DFT results

MgHgZn2S4 (I-4) by HSE06 hybrid DFT -> volume per atom 22.0 Å³/atom
CaBi$_2$S$_4$ (R$\bar{3}$m), neutral point defect $\mathrm{V_{S}}$, μ_S at the S-rich limit by HSE06+D3 -> ΔE$_f$ 2.07 eV
MgCd$_2$Te$_3$ (Cc) by rev-vdW-DF2 -> volume per atom 34.8 Å³/atom
Rb$_2$Sn$_2$Te$_3$ (P2$_1$/c) by r2SCANh -> calculated energy gap 1.84 eV
La$_{16}$CuO$_{16}$Se$_3$S$_8$ (Cm), (100) surface by r2SCAN meta-GGA -> surface energy per unit area 0.60 J m⁻²
Zn$_{17}$RhW$_{18}$N$_{36}$ (C2/m) by r2SCAN meta-GGA -> formation energy -0.38 eV atom⁻¹
FeCo5 (P4/mmm), elements: metals by r2SCAN meta-GGA -> lowest E$_f$ (antisite pair) 0.02 eV
Tm$_3$Pd$_8$Sb$_4$ (Fm$\bar{3}$m) by r2SCAN meta-GGA -> volume per atom 18.7 Å³/atom
Sr$_2$NiMoO$_6$ (C2/m) by HSE06 hybrid DFT -> maximum local magnetic moment 1.72 μ_B, magnetisation μ$_{0M}$ 0.00 T, lowest energy among non-FM spin configurations, referenced to FM -15 meV per magnetic atom; vs experimental value: Sr2NiMoO6 (I4/m): ordered moment 1.88 μB (for Ni, 20 K, neutron powder diffraction)
In7IrSe20 (P1), (100) surface by r2SCAN+rVV10 -> surface energy per unit area 0.25 J m⁻²
Sc$_6$Ga$_2$O (Fm$\bar{3}$m) by r2SCAN meta-GGA -> surface energy γ of the lowest-energy face in its most stable termination 1.14 J m⁻², work function of the most stable termination of the lowest-energy surface 3.12 eV
TaVO$_4$ (I4$_1$md), (100) surface by r2SCAN meta-GGA -> ionization energy 5.21 eV
Rb$_2$ZnGeTe$_4$ (I$\bar{4}$2m), (100) surface by r2SCAN+rVV10 -> ionisation potential from a semi-local functional 5.27 eV, semilocal EA 4.59 eV
Pb$_7$ZnTi$_{12}$O$_{32}$ (Cm) by HSE06+D3 -> net magnetization 0.00 μB/atom
Ti4ZnGe7 (I-4m2) by r2SCAN meta-GGA -> mass density 6.67 g/cm3, energy above the convex hull of competing phases 31 meV/atom, cohesive energy (E$_{coh}$) 4.36 eV atom⁻¹, DOS at the Fermi level 0.37 per eV per atom
TaCuGa2 (P4/mmm) by revTPSS -> net magnetization 0.00 μB/atom
NaCN$_2$H (Pbcm), (011) surface by r2SCAN meta-GGA -> surface energy per unit area 0.31 J m⁻²
SnSb$_{12}$O$_{20}$ (I23) by r2SCAN meta-GGA -> volume per atom 15.2 Å³/atom
Mg$_5$Te$_4$S (I$\bar{4}$) by HSE06 hybrid DFT -> calculated minimum direct energy gap 3.30 eV
beta-Zr$_2$O(PO$_4$)$_2$ by a fit to the RPA's screening (on r2SCAN's bands) -> inverse screening length μ 1.35 Å⁻¹
IrSi$_7$O$_{16}$ (C2) by r2SCAN meta-GGA -> bulk modulus B$_0$ 31 GPa
kesterite-type Cu$_2$MgSnS$_4$ by r2SCAN meta-GGA -> elastic shear modulus 27 GPa, E 72 GPa
RuNbO4 (I41md), (110) surface by r2SCAN meta-GGA -> surface energy per unit area 1.38 J m⁻²
Ba$_5$Pd$_2$ (C2/c), (111) surface by r2SCAN meta-GGA -> vacuum work function 2.32 eV
KPO$_3$ (Pnma) by r2SCAN meta-GGA -> position of the hole polaron level relative to the valence band edge 2.63 eV, hole self-trapping energy 1.068 eV
InAsO$_3$ (Pnma), (001) surface by HSE06, as a correction to r2SCAN+rVV10 -> HSE06 ionisation potential (IP) 6.40 eV, HSE06 electron affinity of the most stable surface 2.98 eV
Ag2HgGeO4 (#42) by r2SCAN meta-GGA -> mass density 7.55 g/cm3, energy above the convex hull of competing phases 72 meV/atom, cohesive energy (E$_{coh}$) 3.46 eV atom⁻¹
Zr$_3$Pd$_4$ (R$\bar{3}$), (4$\bar{3}$$\bar{1}$1) surface by r2SCAN meta-GGA -> vacuum work function 3.86 eV
Sr$_2$Sc$_2$O$_5$ (Ima2) by r2SCAN+rVV10 -> elastic shear modulus 59 GPa, E 152 GPa
Pb$_8$Sn$_7$TaTe$_{16}$ (Cm) by HSE06 hybrid DFT -> calculated energy gap 0.00 eV
Th$_2$C$_2$S (C2/c) by r2SCAN meta-GGA -> formation energy -1.18 eV atom⁻¹
YMn15Ni16 (#225), (111) surface by r2SCAN meta-GGA -> surface energy per unit area 1.96 J m⁻²